FeB-type HfSi (space group Pnma), +2% uniaxial strain along [100] by r²SCAN -> longest distance from Hf to its first shell of neighbours 2.912 Å, mean transverse strain -0.554 %
Bi2TiAlO6 (space group #146) by GGA-PBEsol -> density 8.428 g/cm³, mean distance to the nearest neighbour 2.006 Å, lattice constant a 5.516 Å, lattice constant c 13.21 Å, mean distance from the Ti site to its 6 nearest neighbours 2.017 Å
Si2CGe (space group #6), under an applied pressure of 4.5 GPa by PBE+D3 -> density of states within about 0.2 eV of the Fermi level 0.073 states/eV per atom
ZrPtSi (space group #62), (001) biaxial strain, ε = +0.75% by GGA-PBEsol -> volume 16.2 Å³ per atom [expt.: unstrained ZrPtSi (Pnma): volume 16.17 Å³/atom (295 K, diffraction)]
ordered AgTa0.5Nb0.5O3 (space group #148) by GGA-PBE -> calculated band gap 1.56 eV
Eu3Co7Ni2Ga6 (space group #38) by PBE+U -> largest spin moment on one atom 6.720 μB
B2 AlRu (space group Pm-3m) by LDA -> density of states within about 0.2 eV of the Fermi level 0.768 states/eV per atom, mean Fermi velocity 5.712 10⁵ m/s
NaLi2H3 (space group #164), -1% axial strain in the [11-20] direction by GGA-PBE -> energy relative to the unstrained cell 0.204 meV/atom, uniaxial stress, positive in tension -0.665 GPa